Calculated properties

We ran r²SCAN+rVV10 on the (100) surface of AlTe (C2/m) and found that its surface energy is 0.11 J/m².
When orthorhombic K2NaTlCa4Re4O20 (Pmma) is calculated with r2SCAN meta-GGA, the net magnetic moment is 0.00 μB per atom.
We ran the study of a defect (r²SCAN, against HSE06's band edges) on the hydrogen interstitial (H_i) in monoclinic Cu2ZnSiTe4 (Pc) and found that its defect's formation energy in mid-gap, under the growth that favours it is 1.45 eV.
We ran HSE06, on the structure from r²SCAN+U on monoclinic GaMoO3 (C2/c) and found that its electronic permittivity is 4.12.
We ran r2SCAN meta-GGA on tetragonal NaCa3SiS3 (P-42m) and found that its net magnetic moment is 0.00 μB per atom.
We ran HSE06+D3 on rhombohedral KGeP (R3m) and found that its net magnetic moment is 0.00 μB per atom.
When monoclinic CuVMo3S8 (P21/c) (face: (0 1 3)) is calculated with r2SCAN meta-GGA, the share of the equilibrium shape on {013} is 3 %.
When cubic LiRhAl2(111) surface (Fm-3m) is calculated with PET-MAD, on structures that it relaxed and DFT didn't (remark: on (111), next to Al and Rh), the barrier to splitting gaseous H2 by a learned potential, which relaxed the structures is 0.55 eV and the transition-state energy for splitting H2 by a learned potential, which relaxed the structures is 0.55 eV.
We ran r²SCAN+rVV10 on hexagonal RbSc7Ta2B16O2 (P-6m2) and found that its net magnetic moment is 0.00 μB per atom.
We ran r2SCAN meta-GGA on LaRhO3 (Pnma) and found that its volume is 12.5 Å³ per atom. Experimentally, it has a volume of 12.43 Å³/atom (294 K, diffraction).
We ran r²SCAN+rVV10 on rhombohedral TiBe3(10-11) surface (R-3m) and found that its surface energy is 2.87 J/m².
We ran r2SCAN meta-GGA on the (100) surface of GdAg4Ir3(SO4)8 (C2/m) (remark: perhaps lowered by a distortion) and found that its surface energy is 0.60 J/m².
When orthorhombic Ba3Cu2ScInO5Te2 (Cmmm) is calculated with HSE06 hybrid DFT, the theoretical band gap is 1.95 eV.
We ran r²SCAN+rVV10 on tetragonal In5Bi3O(110) surface (I4/mcm) and found that its work function is 4.03 eV.
We ran r2SCAN meta-GGA on triclinic Au8Ge5P11 (P1) and found that its bulk modulus is 90 GPa.
We ran r²SCAN+rVV10 on orthorhombic Pd3PtInAl (Pmn21) and found that its shear modulus is 46 GPa and its Young's modulus is 128 GPa.
When monoclinic NaScTi2Se2S4 (C2/m) is calculated with r²SCAN+rVV10, the bulk modulus is 34 GPa.
We ran HSE06 hybrid DFT on Ba2As2O7 (C2/c) and found that its net magnetic moment is 0.00 μB per atom.
We ran r2SCAN meta-GGA on Li18ScHf3Zr5N17 (P1) and found that its net magnetic moment is 0.00 μB per atom.
When LiSr8Cu3(AsO4)7(SO4) (Pm) is calculated with r²SCAN+U, the formation energy is -2.19 eV per atom.
When sulvanite Cu3NbTe4 (P-43m) is calculated with r²SCAN+rVV10, the theoretical band gap is 1.07 eV.
When rhombohedral Er3NiPd (R3) is calculated with r2SCAN meta-GGA, the density is 9.92 g/cm³, the energy above competing phases is 28 meV/atom and the states at Fermi level is 0.93 per eV per atom.
When BeCN2 (Pna21) is calculated with r2SCAN meta-GGA, the density is 3.32 g/cm³, the energy above competing phases is 128 meV/atom and the cohesive energy is 5.71 eV/atom.
When cubic Sr4HfGe3O12 (Im-3m) is calculated with r2SCAN meta-GGA, the density is 6.67 g/cm³ and the cohesive energy is 5.71 eV/atom.
We ran r2SCAN meta-GGA on Li11N4H (P63mc) and found that its shear modulus is 40 GPa and its Young's modulus is 98 GPa.
When MgWO4 (C2/m) is calculated with r2SCAN meta-GGA, the theoretical band gap is 4.79 eV. In experiments on MgWO4 (wolframite, P2/c), the band gap is 4.06 eV (direct, optical absorption).
When monoclinic RbGa3F8 (P2/m) is calculated with r²SCAN+rVV10, the formation energy is -2.71 eV per atom.
We ran r2SCAN meta-GGA on pyrite-type PtP2 (Pa-3) and found that its net magnetic moment is 0.00 μB per atom.
We ran r2SCAN meta-GGA on the (111) surface of Fe2TiSi (Fm-3m) (no spin) (remark: may be polar) and found that its surface energy is 3.51 J/m².
When tetragonal Ti3Ge (P42/n) is calculated with r2SCAN meta-GGA, the shear modulus is 69 GPa and the Young's modulus is 174 GPa.
We ran r²SCAN+rVV10 on monoclinic Bi3AsTe3 (Pm) and found that its formation energy is -0.13 eV per atom.
We ran r²SCAN+rVV10, averaged at 300 K on alpha-quartz-type GaAsO4 (P3121) and found that its mean hole mass is 12.65 mₑ.